Calculated properties

At the MACE-MPA-0 (machine-learned potential) level, Mg<sub>2</sub>CdO<sub>3</sub> (No. 119) shows a V/N of 14 Å³/atom.
At the PET-OMat-S (machine-learned potential) level, InSc<sub>6</sub>N<sub>7</sub> (No. 166) (uniaxial strain ε = +0.75% along [11-20]) shows a V/N of 12 Å³/atom.
At the PBEsol level, Hf<sub>4</sub>ZnCdO<sub>10</sub> (No. 38) shows a V/N of 14 Å³/atom.
According to PBE, OsSnSe (Pmn21) has a V/N of 20 Å³/atom.
According to PET-MAD-S 1.6 (machine-learned potential), Si<sub>3</sub>Ge<sub>2</sub>Sn (No. 156) (uniaxial strain ε = +2.25% along [1-100]) has a V/N of 24 Å³/atom.
According to GFN1-xTB (tight binding), Al<sub>3</sub>GaInAs<sub>5</sub> (No. 160) (under biaxial strain of +0.75% in the (0001) plane) has a V/N of 23 Å³/atom.
According to MACE-MPA-0+D3(BJ) (machine-learned potential), Mo<sub>3</sub>WS<sub>8</sub> (No. 25) (under biaxial strain of -2% in the (010) plane) has a V/N of 17 Å³/atom.
At the SevenNet-0 (machine-learned potential) level, SnGeSi<sub>2</sub>O<sub>8</sub> (No. 5) shows a V/N of 16 Å³/atom.
Experimentally, unstrained CdSbS2Br (C2/m) has a volume of 24.56 Å³/atom (293 K, diffraction). According to PET-MAD-S 1.6 (machine-learned potential), CdSbS<sub>2</sub>Br (No. 12) (uniaxial strain ε = -3% along [100]) has a V/N of 25 Å³/atom.
At the PET-MAD-S 1.6 (machine-learned potential) level, Nb<sub>3</sub>Ta<sub>3</sub>AsP<sub>5</sub> (No. 8) (uniaxial strain ε = -1.2% along [001]) shows a V/N of 16 Å³/atom.
At the PET-OMat-S (machine-learned potential) level, Pb5SSe4 (Immm) (+1.2% uniaxial strain along [001]) shows a V/N of 30 Å³/atom.
According to PBE, Li4GeCS6 (Cm) has a V/N of 20 Å³/atom.